Calculated properties

Calculations on tetragonal CHN (I4mm) with r²SCAN+D4 (remark: doubtful) yield a harmonic mean of the directional hole effective masses of 2.674 mₑ.
With PET-OMat-S+D3(BJ) (machine-learned potential), we obtain for AgRb$_4$I$_5$ (Immm, no. 71) a cell volume per atom of 43.5 Å³ per atom.
Calculations on Sb$_2$S$_2$Se (Pnnm, no. 58) with GGA-PBEsol yield an enthalpy of formation of -0.21 eV per atom.
With WC, we obtain for HfScAs (P4/nmm, no. 129) (on the lattice of ScHfSb) a density of states within about 0.2 eV of the Fermi energy of 0.896 states/eV per atom.
Calculations on beta-plumbous oxide (Pbcm, no. 57) (at 4 GPa) with LDA (remark: doubtful) yield a harmonic mean of the directional hole effective masses of 1.826 mₑ.
With GGA-PBEsol, we obtain for Pt$_2$ZrLi (P4/mmm, no. 123) (on the lattice of LiNbPt2) a bulk elastic modulus of 183 GPa.
Calculations on In$_2$Ir (Fddd, no. 70) (-3% biaxial strain in the (001) plane) with GGA-PBEsol yield a density of states within about 0.4 eV of the Fermi energy of 0.510 states/eV per atom, an E$_{strain}$ of 27.22 meV per atom and a mean in-plane stress (negative in compression) of -7.819 GPa.
With GGA-PBEsol, we obtain for Pd$_3$Au$_2$Y$_3$ (P-62m, no. 189) an enthalpy of formation of -0.87 eV per atom.
Calculations on Hf$_5$TeS$_3$ (Cm, no. 8) with r²SCAN yield a mass per unit volume of 10.06 g/cm^3, an average nearest-neighbor distance of 2.648 Å, an a of 14.45 Å, a lattice parameter b of 3.482 Å, a cell parameter along the c axis of 9.955 Å and a conventional unit cell angle β of 132.7 °.
Calculations on Co$_7$Fe (Fm-3m, no. 225) with GGA-PBEsol yield a density of states within about 0.2 eV of the Fermi energy of 1.056 states/eV per atom, a spin polarisation near the Fermi level of -67.38 %, a maximum site-projected spin moment of 2.482 Bohr magnetons, a magnetocrystalline anisotropy energy (positive for an easy axis) of 0.000 meV per atom, a magnetocrystalline anisotropy energy density (positive for an easy axis) of 0.000 MJ/m³ and a m$_L$ (most magnetic element) of 0.050 Bohr magnetons.
With r²SCAN, we obtain for IrRu$_2$O$_6$ (P-3m1, no. 164) (-1.6% biaxial strain in the (0001) plane) a density of states within about 0.2 eV of the Fermi energy of 0.366 states/eV per atom, an E$_{strain}$ of 5.685 meV per atom and a mean in-plane stress (negative in compression) of -5.282 GPa.
With HSE, we obtain for Lu2Pb2O7 (Fd-3m) a calculated bandgap energy of 2.18 eV.
Calculations on SnCd$_2$La$_5$ (I4/mcm, no. 140) (-3.6% biaxial strain in the (001) plane, other dimensions held) with HSE12s yield a density of states within about 0.4 eV of the Fermi energy of 1.055 states/eV per atom, an E$_{strain}$ of 26.62 meV per atom and a mean in-plane stress (negative in compression) of -3.837 GPa.
Calculations on mercuric cyanamide (P2$_1$/c, no. 14) (-1.5% biaxial strain in the (001) plane, other dimensions held) with LDA yield a calculated bandgap energy of 1.88 eV.
Calculations on Zn$_3$Be$_2$Se$_2$Te$_3$ (R3m, no. 160) with GGA-PBEsol yield a m$_e$* of 0.15 mₑ.
In the lab, unstrained HfGeO4 (I41/a) shows a = 4.862, c = 10.497 Å. With r²SCAN, we obtain for scheelite hafnium germanate (-1.2% biaxial strain in the (110) plane) a cell parameter along the c axis of 10.35 Å, a mass per unit volume of 8.621 g/cm^3, an average nearest-neighbor distance of 1.826 Å, a shortest Ge nearest-neighbour distance of 1.767 Å, a longest Ge bond length in the first coordination shell of 1.775 Å and an out-of-plane strain ε$_⊥$ for the (110) orientation of 1.044 %.